Computed values

formula, symmetry, system, functional, remark, result, expt.
V2MoAl, P42/mmc, -, DFT-LDA, -, density of states within about 0.2 eV of the Fermi level 1.486 states/eV per atom, -
FeIr3, "Pm-3m, No. 221", -, DFT-LDA, not the ground state; doubtful, density of states within about 0.2 eV of the Fermi level 1.067 states/eV per atom; mean Fermi velocity 5.345 10⁵ m/s; shear modulus (Hill average) 257.1 GPa; Young's modulus (Hill average) 631.7 GPa; elastic constant C11 651.5 GPa; elastic constant C12 256.2 GPa, -
AlB2-type CrB2, "P6/mmm, No. 191", -, DFT-LDA, -, density of states within about 0.2 eV of the Fermi level 0.827 states/eV per atom; mean Fermi velocity 2.963 10⁵ m/s; largest spin moment on one atom 0.000 μB; spin polarisation near the Fermi level 58.04 %, "ordered moment 0.5 μB (hexagonal C32 (AlB2-type), single crystal, for Cr, neutron scattering)"
Ni3In, P63/mmc, spins ferromagnetic, GGA-PBEsol, -, density of states within about 0.2 eV of the Fermi level 1.133 states/eV per atom; spin polarisation near the Fermi level -37.12 %; largest spin moment on one atom 0.167 μB, -
Fe2O, P-3m1, -, r²SCAN+rVV10, -, density of states within about 0.2 eV of the Fermi level 0.669 states/eV per atom; mean Fermi velocity 2.589 10⁵ m/s; spin polarisation near the Fermi level -82.64 %; largest spin moment on one atom 3.289 μB, -
VN4, P-1, -, GGA-PBEsol, not the ground state, density of states within about 0.2 eV of the Fermi level 0.315 states/eV per atom; spin polarisation near the Fermi level 19.32 %; largest spin moment on one atom 1.099 μB, -
MgTiRh4Zn2, P4/mmm, +1.2% shear strain between [100] and [001], HSE, -, density of states within about 0.2 eV of the Fermi level 0.291 states/eV per atom, -
Pr2Ru2Al2C, C2/m, -, GGA-PBEsol, -, density of states within about 0.2 eV of the Fermi level 2.204 states/eV per atom; spin polarisation near the Fermi level 71.82 %; largest spin moment on one atom 1.941 μB, -
Zr6ZnSb2, P-62m, at 1 GPa, vdW-DF2, -, density of states within about 0.2 eV of the Fermi level 0.701 states/eV per atom, -
Tl2Se, "P-3m1, No. 164", at the lattice parameters of In2Se, LDA (VWN), -, density of states within about 0.2 eV of the Fermi level 0.192 states/eV per atom, -
CoNiCu3, "Imm2, No. 44", external pressure of 5 GPa, r²SCAN, -, density of states within about 0.2 eV of the Fermi level 0.512 states/eV per atom; spin polarisation near the Fermi level -36.01 %; largest spin moment on one atom 1.980 μB, -
TiTaRu2Ga4, "P4mm, No. 99", at the lattice parameters of TiTaRu2Al4, HSE, -, density of states within about 0.2 eV of the Fermi level 0.411 states/eV per atom, -